Computed values

According to GW (G₀W₀@PBE), Cs3BrI2 (space group P4/mmm) (+1.5% biaxial strain in the (001) plane) has a theoretical band gap of 5.96 eV.
At the HSE06@PBE level, trigonal Cs₃BiSbCl₉ (space group P3m1, no. 156) shows a theoretical band gap of 3.57 eV.
As measured, unstrained Ba2PbO4 (I4/mmm) has a band gap of 1.45 eV (powder, diffuse reflectance). At the GLLB-SC level, Ruddlesden-Popper Ba2PbO4 (space group I4/mmm) (+5.4% shear strain between [001] and [110]) shows a theoretical band gap of 2.44 eV.
At the GW (G₀W₀@PBE) level, orthorhombic Li₂BiNbO₆ (space group Amm2, no. 38) (+3% uniaxial strain along [010]) shows a theoretical band gap of 1.83 eV.
According to PBEsol, hexagonal ordered LaRu₃Si₀.₅Ge₁.₅ (space group P6̄m2, no. 187) has a theoretical band gap of 0.00 eV.
According to PBE+D3(BJ), monoclinic ZrSn₃S₈ (space group C2/m, no. 12) (+0.5% uniaxial strain along [010]) (remark: doubtful: the k-points may have missed a band edge, or a crossing of bands) has a theoretical band gap of 0.17 eV.
According to PBE, Cd2SSe (space group Cm) has a theoretical band gap of 0.67 eV.
At the PBE level, rhombohedral LiSr₃IrO₆ (space group R3̄c, no. 167) shows a theoretical band gap of 0.00 eV.